Computed values

Calculations on Sc2Ge2Te5 (P-3m1) (-3% biaxial strain in the (0001) plane) with r²SCAN+rVV10 yield a hole mass (harmonic mean over directions) of 0.568 m_e, an energy relative to the unstrained cell of 15.72 meV/atom and a mean in-plane stress, positive in tension of -3.075 GPa.
With GFN1-xTB (tight binding), we obtain for AlB5P6 (P-6m2, hexagonal) a shear modulus (Hill average) of 23.26 GPa, a Young's modulus (Hill average) of 61.98 GPa, an elastic constant C11 of 275.6 GPa, an elastic constant C12 of 172.6 GPa, an elastic constant C13 of 6.51 GPa and an elastic constant C33 of 19.42 GPa.
With DFT (PBE), we obtain for RuCuAl6 (P-6m2, hexagonal) (under 2.5 GPa) (remark: doubtful) a density of states within about 0.2 eV of the Fermi level of 0.369 states/eV per atom.
With DFT (PBE), we obtain for CuAu-ordered Ga2AsSb (P-4m2) a lattice constant a of 4.229 Å, a lattice constant c of 5.978 Å, a density of 5.220 g/cm³, a mean distance to the nearest neighbour of 2.561 Å, a shortest distance from Sb to its first shell of neighbours of 2.650 Å and a longest distance from Sb to its first shell of neighbours of 2.650 Å.
Calculations on SiGe3 (P-4m2, tetragonal) with r2SCAN meta-GGA yield a computed band gap of 0.57 eV.
Calculations on LaYAl2O6 (R32, rhombohedral) with revPBE (remark: doubtful: it includes the strain energy of another functional's geometry) yield a formation energy of -3.25 eV/atom.
With HSE06@PBE, we obtain for ZnSe (zinc monoselenide) (P63mc, hexagonal) (keeping the ZnS lattice) a computed band gap of 2.95 eV. Experimentally, unstrained ZnSe (wurtzite, P63mc) has a band gap of 2.8 eV (300 K, direct).
With DFT (PBE), we obtain for PtIrGeSi (Pm, monoclinic) a formation energy of -0.53 eV/atom.
Calculations on CaAl2HfO6 (Imm2, orthorhombic) (under 12 GPa) with DFT (PBE) yield an electron effective mass of 1.08 m_e.
With DFT (PBE), we obtain for MgZnSn2O6 (R3, rhombohedral) a computed smallest direct gap of 1.952 eV.
With DFT (PBE), we obtain for CoAuAs2S2 (P21, monoclinic) (under biaxial strain of -1.5% in the (010) plane) a lattice constant a of 5.789 Å, a lattice constant b of 5.992 Å, a lattice constant c of 5.874 Å, a density of 7.658 g/cm³, a mean distance to the nearest neighbour of 2.341 Å and a shortest distance from As to its first shell of neighbours of 2.307 Å.
Calculations on a 2D slab of Ge (germanium) with DFT (PBEsol) yield a density of states within about 0.2 eV of the Fermi level of 0.138 states/eV per atom.
Calculations on antifluorite disodium telluride (+0.8% [111] uniaxial strain) with PBE+D3(BJ) yield an energy relative to the unstrained cell of 0.236 meV/atom and a uniaxial stress, positive in tension of 0.302 GPa.
With DFT (PBEsol), we obtain for W2Mn3Si (P63/mmc, hexagonal) (-3.6% [0001] uniaxial strain) a lattice constant a of 4.782 Å, a lattice constant c of 7.372 Å, a density of 12.75 g/cm³, a mean distance to the nearest neighbour of 2.434 Å, a shortest distance from Si to its first shell of neighbours of 2.331 Å and a longest distance from Si to its first shell of neighbours of 2.331 Å.
Calculations on Cd3Pb5O8 (Imm2, orthorhombic) with DFT (PBEsol) yield a formation energy of -0.98 eV/atom.
With r2SCAN meta-GGA, we obtain for SnSi6C7 (R3m, rhombohedral) (biaxially strained by +3% in the (0001) plane, cell otherwise fixed) a hole mass (harmonic mean over directions) of 0.621 m_e, an energy relative to the unstrained cell of 32.27 meV/atom and a mean in-plane stress, positive in tension of 14.63 GPa.
Calculations on PbSb (Fm-3m, cubic) with WC (remark: doubtful: the k-mesh, or the interpolation on it, may be too coarse) yield a density of states within about 0.2 eV of the Fermi level of 0.666 states/eV per atom and a mean Fermi velocity of 11.98 10⁵ m/s.
Calculations on Pb2FeSnO6 (P4/mmm, tetragonal) with DFT (PBEsol) yield a largest spin moment on one atom of 2.773 μB.
With DFT (PBEsol), we obtain for NbMoO5 (Amm2, orthorhombic) a longest distance from Nb to its first shell of neighbours of 2.006 Å.
With DFT (PBEsol), we obtain for 4H-SiC (P63mc) (-0.5% biaxial strain in the (0001) plane) a lowest optical phonon at the zone centre (negative if imaginary) of 188.5 cm⁻¹ and a mean electronic relative permittivity of 7.190. In experiments on unstrained SiC (4-layer polytype, P63mc), the electronic permittivity is 6.56 (in the basal plane, long-wavelength limit of Cauchy fit to measured indices).
Calculations on Zr2TaNbSi4 (P2/m) with rSCAN yield a density of states within about 0.2 eV of the Fermi level of 0.560 states/eV per atom.
Calculations on PdP2 (palladium diphosphide) (C2/c, monoclinic) (under biaxial strain of +1.5% in the (001) plane) with DFT (PBEsol) (remark: doubtful) yield a computed smallest direct gap of 0.716 eV.
Calculations on Cr4MoN5 (R-3m) with MACE-MPA-0 (machine-learned potential) (remark: without LO-TO splitting) yield a highest zone-center phonon of 460 cm-1.
With HSE06 hybrid DFT, we obtain for Pb2Zr2N3F3 (Pmmm, orthorhombic) (under 10 GPa) a computed band gap of 0.19 eV.